formula & symmetry & system & method & result & experimental value \\
\hline
Sc₂Se₂Te & - & 2D sheet & GGA-PBE & calculated smallest direct gap 1.381 eV & - \\
Pb₃SSeTe & I4mm & - & PET-OMat-S (machine-learned potential) & volume 31.4 Å³/atom & - \\
CuAl₂ & Fm3̄m & pressure: 20 GPa & DFT-LDA & calculated band gap 0.00 eV & CuAl2 (CuAl2 type, I4/mcm) at ambient pressure: band gap 0 eV (a metal, no gap) \\
CaF2 & Fm-3m & - & DFT-LDA & volume 12.6 Å³/atom & volume 13.59 Å³/atom (diffraction) \\
TiAl₂SrO₆ & P4/mmm & - & GGA-PBEsol & hole mass (harmonic mean over directions) 0.619 m_e & - \\
ordered SrHf₀.₅Zr₀.₅O₃ & Fm3̄m & pressure: 5 GPa & GGA-PBEsol & lattice constant a 8.163 Å; density 6.606 g/cm³; mean distance to the nearest neighbour 2.209 Å & - \\
SnMn₂CoO₆ & R3 & - & GGA-PBE & lattice constant a 5.184 Å; lattice constant c 13.92 Å; density 5.899 g/cm³; mean distance to the nearest neighbour 2.006 Å & - \\
MoW₅N₆ & P6̄m2 & - & r2SCAN meta-GGA & volume 10.2 Å³/atom & - \\
wurtzite beryllium selenide & P6₃mc & - & GGA-PBE & volume 17.4 Å³/atom & - \\
PbZnTe2 & - & sheet, -0.5% biaxial strain in its plane & PBE0@PBE & calculated smallest direct gap 2.652 eV & - \\
Al₃YLa₂O₉ & P3̄m1 & under uniaxial strain of +0.8% in the [112̄0] direction & PBE0@PBE & calculated smallest direct gap 5.932 eV & - \\
monoclinic Ni₄B₃ & - & (001)-plane biaxial strain: -2% & MACE-MPA-0 (machine-learned potential) & volume 8.3 Å³/atom & unstrained Ni4B3 (C2/c): volume 8.52 Å³/atom (diffraction) \\